An Au-for-Co substitution (Au_Co) in CuCo2Si2 (P4/mbm) (substitution level 1/12) was studied in DFT-PBEsol, where its density of states within about 0.4 eV of the Fermi energy equals 0.342 states/eV per atom. Within rev-vdW-DF2, TaZr2Ba3O9 (P-3m1) is found to have a density of states within about 0.4 eV of the Fermi energy of 0.187 states/eV per atom. A Sb-for-Ge substitution (Sb_Ge) in Au2CaGe2 (I4/mmm) (substitution level 1/10) was studied in DFT-PBEsol, where its density of states within about 0.4 eV of the Fermi energy equals 0.299 states/eV per atom. Within DFT-PBEsol, a Co-for-Mg substitution (Co_Mg) in AuNi2MgN (P4/mmm) (substitution level 1/6) is found to have a density of states within about 0.4 eV of the Fermi energy of 0.756 states/eV per atom, a spin polarization near the Fermi level of -10.82 %, a net spin magnetization integrated over the cell of 0.918 μB and a maximum local spin moment of 0.779 μB. Zn2AlIr6Nb3Ca3 (F222) was studied in DFT (r2SCAN), where its density of states within about 0.4 eV of the Fermi energy equals 0.565 states/eV per atom and its enthalpy of mixing ΔH_mix from the I-4m2 end members CaNbIr2Al and CaNbIr2Zn equals -5.739 meV atom⁻¹. Within DFT (r2SCAN), perovskite lanthanum vanadite (Pnma) (remark: not the ground state) is found to have a density of states within about 0.4 eV of the Fermi energy of 0.353 states/eV per atom, a spin polarization near the Fermi level of 99.94 % and a maximum local spin moment of 1.790 μB. In the lab, it shows an ordered moment of 1.3 μB (for V, roughly, by neutron scattering). A neutral Ni-on-Ti antisite (Ni_Ti) in Al2Cu4NiTi (Pmmm) (32-atom supercell) was studied in DFT-PBEsol, where its density of states within about 0.4 eV of the Fermi energy equals 0.541 states/eV per atom. Within DFT (r2SCAN), a neutral N interstitial in CrMoCN (P-3m1) (32-atom cell) is found to have a density of states within about 0.4 eV of the Fermi energy of 0.352 states/eV per atom. An Al-for-Zn substitution (Al_Zn) (6-fold site) in Zn7Ta6 (R-3m) (doped with 14.3% aluminum) was studied in HSE12s, where its density of states within about 0.4 eV of the Fermi energy equals 0.351 states/eV per atom. A neutral Pt-on-Ni antisite (Pt_Ni) (site 3 of 3) in Ni5Pt6Mo (Cmmm) (36-atom supercell) was studied in GAM, where its density of states within about 0.4 eV of the Fermi energy equals 1.183 states/eV per atom, its spin polarization near the Fermi level equals -40.39 %, its net spin magnetization integrated over the cell equals 9.798 μB and its maximum local spin moment equals 0.748 μB. Within DFT (r2SCAN), Pt7CuBa4 (P2/m) (distant pair) is found to have a density of states within about 0.4 eV of the Fermi energy of 0.417 states/eV per atom and a pair binding energy (negative = bound) of -0.032 eV. A neutral In vacancy (site 1 of 3) in RhIn6 (P4/mmm) (28-atom cell) was studied in hybrid DFT (HSE06), where its density of states within about 0.4 eV of the Fermi energy equals 0.402 states/eV per atom. A neutral H interstitial (H_i) in Pd7YSi2 (I4/mmm) (30-atom supercell) was studied in DFT (r2SCAN), where its density of states within about 0.4 eV of the Fermi energy equals 0.269 states/eV per atom. beta-Ti3Au (Pm-3n) was studied in v2-sregTM, where its density of states within about 0.4 eV of the Fermi energy equals 1.084 states/eV per atom. Within DFT (r2SCAN), an Au-for-Ni substitution (Au_Ni) in Ni4PtHf (F-43m) (substitution level 1/16) is found to have a density of states within about 0.4 eV of the Fermi energy of 0.990 states/eV per atom. A neutral Ge-on-Ru antisite (Ge_Ru) in Ru2LaGeP (I4mm) (25-atom supercell) was studied in hybrid DFT (HSE06), where its density of states within about 0.4 eV of the Fermi energy equals 0.381 states/eV per atom. Within SOGGA11, Zr substituting for Y in cubic Laves phase YCo2 (Fd-3m) (1 in 8) is found to have a density of states within about 0.4 eV of the Fermi energy of 1.377 states/eV per atom, a spin polarization near the Fermi level of -46.88 %, a net spin magnetization integrated over the cell of 13.98 μB and a maximum local spin moment of 1.040 μB. Within hybrid DFT (HSE06), a Sr-for-Ca substitution (Sr_Ca) (15-fold site) in Ni12Ca2P7 (P-6) (substitution level 1/4) is found to have a density of states within about 0.4 eV of the Fermi energy of 0.391 states/eV per atom. Within DFT (LDA), a Pt-for-Ir substitution (Pt_Ir) in IrMoV2 (Fm-3m) (substitution level 1/8) is found to have a density of states within about 0.4 eV of the Fermi energy of 1.205 states/eV per atom. A Mo-for-Pd substitution (Mo_Pd) in Cu3Au-type Cu3Pd (substitution level 1/8) was studied in DFT (r2SCAN), where its density of states within about 0.4 eV of the Fermi energy equals 0.471 states/eV per atom. A Nb-for-Zr substitution (Nb_Zr) in Co3Zr2Si4 (P2_1/c) (substitution level 1/8) was studied in hybrid DFT (HSE06), where its density of states within about 0.4 eV of the Fermi energy equals 0.334 states/eV per atom. Within DFT-PBEsol, Rh2YCeP2 (Pc) is found to have a density of states within about 0.4 eV of the Fermi energy of 1.427 states/eV per atom and an enthalpy of mixing ΔH_mix from the I41md end members YRhP and CeRhP of 1.231 meV atom⁻¹. Within N12, a Pb-for-Ti substitution (Pb_Ti) (3-fold site) in epsilon-titanium monoxide (substitution level 1/18) is found to have a density of states within about 0.4 eV of the Fermi energy of 0.255 states/eV per atom. A Se-for-Te substitution (Se_Te) in V2Te (P4/nmm) (substitution level 1/8) was studied in HSE06+D3(BJ), where its density of states within about 0.4 eV of the Fermi energy equals 0.511 states/eV per atom. Within DFT (r2SCAN), an Ag-for-Ga substitution (Ag_Ga) in Heusler GaCo2Fe (substitution level 1/8) is found to have a density of states within about 0.4 eV of the Fermi energy of 0.465 states/eV per atom, a spin polarization near the Fermi level of -27.85 %, a net spin magnetization integrated over the cell of 43.8 μB and a maximum local spin moment of 2.999 μB. Within OFR2, CuNi4Ta (F-43m) is found to have a density of states within about 0.4 eV of the Fermi energy of 0.711 states/eV per atom. CrFrN2 (Fd-3m) was studied in hybrid DFT (HSE06), where its density of states within about 0.4 eV of the Fermi energy equals 0.312 states/eV per atom. Within DFT (r2SCAN), GaNiRuMn (F-43m) is found to have a density of states within about 0.4 eV of the Fermi energy of 0.466 states/eV per atom, a spin polarization near the Fermi level of 69.96 %, a maximum local spin moment of 3.536 μB and an orbital magnetic moment μL of the most magnetic species of 0.029 μB. A Cr-for-Cu substitution (Cr_Cu) (site 1 of 2) in BiCu2La3O8 (P4mm) (substitution level 1/4) was studied in DFT (r2SCAN) (remark: doubtful: the average over energy may be far from the value at the Fermi level itself, and can even change the other way), where its density of states within about 0.4 eV of the Fermi energy equals 0.151 states/eV per atom. Mo substituting for Sb in Cu3SbTe4 (Pmn21) (1 in 4) was studied in DFT (r2SCAN), where its density of states within about 0.4 eV of the Fermi energy equals 0.373 states/eV per atom. Within hybrid DFT (HSE06), an Al-for-In substitution (Al_In) in InB4P5 (Imm2) (substitution level 1/5) is found to have a density of states within about 0.4 eV of the Fermi energy of 0.013 states/eV per atom. Within DFT-PBEsol, As (arsenic) (C2/m) is found to have a density of states within about 0.4 eV of the Fermi energy of 0.421 states/eV per atom.